DFT results

* tetragonal zirconium oxide: GW (G0W0@LDA) calculated band gap 5.8 eV [expt.: band gap = 5.8 eV (tetragonal)]
* Hf2ZrTiN4 in #25: PBE volume 11 Å³ per atom
* zinc-blende gallium antimonide, using the AlSb cell parameters: PET-MAD-S 1.6+D3(BJ) (machine-learned potential) bulk modulus 45 GPa [expt.: unstrained GaSb (zincblende, F-43m): bulk modulus = 57 GPa]
* zinc-blende GaN in F-43m, +3% uniaxial strain along [111]: PBE (remark: without LO-TO splitting) top optical phonon 507 cm⁻¹ [expt.: unstrained GaN (F-43m): highest zone-centre phonon = 552 cm⁻¹]
* Sc2GaAlS6 in Cm: mBJ mean electron mass 0.59 electron masses
* Hf2TaNbC4 in P2/m: SCAN calculated band gap 0.0 eV
* Al4P3As in #115, biaxial ε_∥ = +1.5%, (001) plane: PBE strain normal to the (001) plane -1.482 %
* NbMnSi in #189, biaxial ε_∥ = +3%, (0001) plane: PBEsol density of states within about 0.2 eV of the Fermi level 0.872 states/eV per atom, spin polarisation near the Fermi level 60.82 %, largest spin moment on one atom 0.683 μB, energy relative to the unstrained cell 19.05 meV/atom, mean in-plane stress, positive in tension 6.920 GPa
* Sc3AlN4 in #166, +1.5% (10-10) biaxial strain, out-of-plane dimension fixed: PBE energy relative to the unstrained cell 7.567 meV/atom, mean in-plane stress, positive in tension 7.269 GPa
* RbHg4As3 in P4/mmm: PET-OMat-S (machine-learned potential) (remark: doubtful: it relaxed to a cell whose proportions differ from the given one's by over 8%) lowest optical phonon at the zone centre (negative if imaginary) 15.86 cm⁻¹
* cadmium(II) iodide, nanosheet: PBEsol ionization potential 6.3 eV
* orthorhombic iron disulphide, [001] axis strained uniaxially by +1.6%: PBE lattice constant a 4.412 Å, lattice constant b 5.404 Å, lattice constant c 3.444 Å, density 4.851 g/cm³, mean distance to the nearest neighbour 2.226 Å, shortest distance from S to its first shell of neighbours 2.226 Å [expt.: FeS2 (marcasite, Pnnm): a = 4.447, b = 5.429, c = 3.385 Å (single crystal, 160 K, Pnnm setting, single-crystal X-ray diffraction, on the paper's own axes); unstrained FeS2 (marcasite, Pnnm): density = 4.9 g/cm³]